Computed values

## Y10FeTl3 (space group #194)
GGA-PBE results
mean atomic volume: 28.6 Å³/atom

## InAl2As2P (space group #156)
PET-OMat-S (machine-learned potential) results
mean atomic volume: 24.4 Å³/atom

## ordered Ga0.25Al0.75N (space group #6), biaxially strained by -1% in the (010) plane
GGA-PBEsol results
mean atomic volume: 10.6 Å³/atom

## In3P2As (space group #156)
PET-OMat-S (machine-learned potential) results
mean atomic volume: 27.5 Å³/atom

## NdOI (space group #129), under 4 GPa
PBE+D3(BJ) results
mean atomic volume: 21.7 Å³/atom

## TiGeO4 (space group #65)
rigid-ion Morse (force field) results
mean atomic volume: 9.9 Å³/atom

## CsPbI2Br perovskite (space group #123)
PET-OMAD-S (machine-learned potential) results
mean atomic volume: 45.9 Å³/atom
lab value: CsPbI2Br (P21/m): volume 48.16 Å³/atom (295 K, diffraction)

## gupeiite (Fe3Si), under 10 GPa
GGA-PBE results
mean atomic volume: 10.5 Å³/atom
lab value: Fe3Si (Fm-3m) at ambient pressure: volume 11.24 Å³/atom (diffraction)

## ordered SrZr0.5Hf0.5O3 (space group #25)
GGA-PBEsol results
mean atomic volume: 14.0 Å³/atom

## SrSbP (space group P4/nmm), +2.4% biaxial strain in the (001) plane
GGA-PBEsol results
mean atomic volume: 29.3 Å³/atom

## ordered Hf0.25Ti0.75Si0.5Ge0.5 (space group #6), under 1.5 GPa
MACE-MPA-0 (machine-learned potential) results
mean atomic volume: 15.8 Å³/atom

## Li2AgBi (space group Fm-3m)
GGA-PBEsol results
mean atomic volume: 18.1 Å³/atom
lab value: Li2AgBi (F-43m): volume 19.10 Å³/atom (diffraction)

## ordered W0.5Mo0.5O3 (space group #99), biaxially strained by -1% in the (001) plane
PET-OMAD-S (machine-learned potential) results
mean atomic volume: 13.8 Å³/atom

## bcc Ta
GGA-PBE results
mean atomic volume: 18.3 Å³/atom
lab value: volume 18.06 Å³/atom (diffraction)

## ordered Ta0.5Nb0.5C (space group #2)
PET-OMAD-S (machine-learned potential) results
mean atomic volume: 11.0 Å³/atom

## Pd3Fe (space group #12)
PET-OMat-S (machine-learned potential) results
mean atomic volume: 14.0 Å³/atom

## Pd3In3Sn2 (space group #160), under 2 GPa
GGA-PBE results
mean atomic volume: 21.9 Å³/atom

## LaAgSTe (space group #14)
LDA results
mean atomic volume: 24.0 Å³/atom

## PtNi3Si4 (space group Pm)
PET-OMat-S (machine-learned potential) results
mean atomic volume: 13.0 Å³/atom

## cubic CaMoO3
PET-MAD-S 1.6 (machine-learned potential) results
mean atomic volume: 12.1 Å³/atom
lab value: CaMoO3 (Pnma): volume 11.84 Å³/atom (diffraction)

## NiAs-type MgS
LDA results
mean atomic volume: 17.2 Å³/atom
lab value: MgS (Fm-3m): volume 17.61 Å³/atom (diffraction)

## ordered W0.25Mo0.75N (space group #10), under uniaxial strain of +3% in the [010] direction
PET-MAD-S 1.6 (machine-learned potential) results
mean atomic volume: 10.1 Å³/atom

## TiVGe4 (space group #22), under uniaxial strain of +1.6% in the [100] direction
GGA-PBE results
mean atomic volume: 15.7 Å³/atom

## PbTaSbO6 (space group #216)
LAK results
mean atomic volume: 13.9 Å³/atom